LDA gives InB₃N₂P₂ in P3m1 (on the lattice of GaB3N2P2) a density of states within about 0.2 eV of the Fermi level of 0.173 states/eV per atom.
PBE gives SnGeS2 in R-3m (on the lattice of SnGeSe2) a mean distance to the nearest neighbour of 2.897 Å and a mean distance from the S site to its 6 nearest neighbours of 2.930 Å.
PBEsol gives NaMnAs in P4/nmm (+2.4% biaxial strain in the (110) plane, other dimensions held) (remark: doubtful: the gap is so narrow that the bands may be inverted) a hole mass (harmonic mean over directions) of 0.377 m_e.
LDA predicts that TiSn₃S₄Te₄ in C2/m (+3.6% shear strain between [100] and [010]) has a density of states within about 0.4 eV of the Fermi level of 0.449 states/eV per atom.
revTPSS predicts that RhAl₃ in Pm3̄m (+1% uniaxial strain along [111]) has a density of states within about 0.2 eV of the Fermi level of 0.309 states/eV per atom, a mean Fermi velocity of 6.138 10⁵ m/s, an energy relative to the unstrained cell of 0.674 meV/atom and a uniaxial stress, positive in tension of 1.542 GPa.
GFN1-xTB (tight binding) gives open-framework Si (Si24) (+3% biaxial strain in the (100) plane) a hole mass (harmonic mean over directions) of 0.460 m_e, an energy relative to the unstrained cell of 19.02 meV/atom and a mean in-plane stress, positive in tension of 3.988 GPa. As measured, unstrained Si (phase not stated) has a hole mass of 0.16 m_e (lowest hole mass).
PET-OMat-S (machine-learned potential) predicts that LaF₃ in Pnma (-0.5% uniaxial strain along [100]) has a lowest optical phonon at the zone centre (negative if imaginary) of 76.86 cm⁻¹.
PBE+SOC gives WNb₃Se₇Te in P3m1 (remark: doubtful) a density of states within about 0.4 eV of the Fermi level of 0.588 states/eV per atom.
PBE+D3(BJ) gives ordered ZnCl₁.₅Br₀.₅ in P3m1 a density of 3.961 g/cm³, a mean distance to the nearest neighbour of 2.501 Å, a lattice constant a of 3.606 Å, a lattice constant c of 11.80 Å and a mean distance from the Zn site to its 6 nearest neighbours of 2.510 Å.
MS2 gives TiSiO₄ in Cmmm an electron effective mass of 0.86 m_e.
HSE06@PBE gives Mg2SnSiN4 in C2 (at 8 GPa) a calculated band gap of 3.7 eV.
TPSS predicts that ordered W₀.₇₅Mo₀.₂₅ in P2/m (+1.5% uniaxial strain along [100], other dimensions held) has a density of states within about 0.2 eV of the Fermi level of 0.481 states/eV per atom.
vdW-DF-C09 gives NbRu in P4/mmm a mean Fermi velocity of 4.681 10⁵ m/s.
MACE-MPA-0 (machine-learned potential) gives BaTaNb₂O₆ in Amm2 (remark: without LO-TO splitting) a highest zone-center phonon of 594 cm-1.
vdW-DF-cx gives Sr₂ScBiO₆ in C2/c an electron effective mass of 0.53 m_e.
PBEsol predicts that ScInTe₂H₂ in Pmm2 has a calculated band gap of 0.0 eV.
r²SCAN+SOC predicts that Al2SbBi in R3m has a calculated smallest direct gap of 0.423 eV.
PBEsol predicts that KLaHf₂O₆ in Amm2 has a volume of 14 Å³/atom.
PET-MAD-S 1.6 (machine-learned potential) predicts that Ni2GeSi in Pmn21 (-0.75% uniaxial strain along [001]) has a volume of 13 Å³/atom.
LDA predicts that ordered Si₀.₅Ge₀.₂₅Sn₀.₂₅ in P6̄m2 (-1.2% biaxial strain in the (0001) plane) has a volume of 23 Å³/atom.
r2SCAN predicts that Ga₃AsSb₂ in Imm2 has a calculated band gap of 0.3 eV.
PBE gives HfVZr₂S₈ in C2/m a density of states within about 0.4 eV of the Fermi level of 0.307 states/eV per atom, a spin polarisation near the Fermi level of 77.94 % and a largest spin moment on one atom of 1.006 μB.
PBEsol predicts that B2 TlCl (remark: doubtful) has a static dielectric constant of 55. Experiment gives it a static permittivity of 31.9 (table mostly at 300 K).
PBEsol gives IrNiCu₂ in P4mm a resistivity times mean free path, ρλ (in the basal plane) of 6.087 10⁻¹⁶ Ω m² and a resistivity times mean free path, ρλ (along c) of 14.13 10⁻¹⁶ Ω m².
SevenNet-l3i5+D3(BJ) (machine-learned potential) predicts that LiNbO3-type LiTaO₃ has a volume of 11 Å³/atom. Measurements on it find a volume of 10.56 Å³/atom (diffraction).
r2SCAN gives Y₃InN₄ in C2/c a formation energy of -1.5 eV/atom.
PET-OMat-S (machine-learned potential) predicts that RuNbO4 in Cmmm has a shear modulus (Hill average) of 78.16 GPa, a Young's modulus (Hill average) of 209.2 GPa, a Poisson's ratio (Hill average) of 0.338, a longitudinal speed of sound in a polycrystal of 7.189 km/s, a transverse speed of sound in a polycrystal of 3.556 km/s and an elastic Debye temperature of 525.7 K.
PBE gives MgZnCr₂O₈ in P2 an electron effective mass of 1.15 m_e.
GW (G0W0 from PBE) gives BiOF in R-3m (-3.6% biaxial strain in the (0001) plane, other dimensions held) a calculated smallest direct gap of 4.243 eV. Experimentally, unstrained BiOF (P4/nmm) has a band gap of 3.64 eV (optical gap).
PW91 predicts that Li2NiIn in F-43m has an elastic constant C44 of 46.98 GPa, a Poisson's ratio (Hill average) of 0.311, a longitudinal speed of sound in a polycrystal of 4.326 km/s, a transverse speed of sound in a polycrystal of 2.265 km/s and an elastic Debye temperature of 305.8 K.
PBEsol predicts that rock-salt NbC in Fm3̄m has a density of states within about 0.2 eV of the Fermi level of 0.363 states/eV per atom, a mean Fermi velocity of 8.169 10⁵ m/s, a shear modulus (Hill average) of 215.6 GPa, a Young's modulus (Hill average) of 528.1 GPa, an elastic constant C11 of 712.5 GPa and an elastic constant C12 of 123.4 GPa. Experiment gives it a shear modulus of 188 GPa (B1, 300 K), a Young's modulus of 580 GPa, a C11 of 620 GPa (rock salt, single crystal) and a C12 of 200 GPa (rock salt, single crystal).
GFN1-xTB (tight binding) gives fluorite-type CoSi2 in Fm-3m (+1.5% uniaxial strain along [110]) a lowest optical phonon at the zone centre (negative if imaginary) of 293.0 cm⁻¹.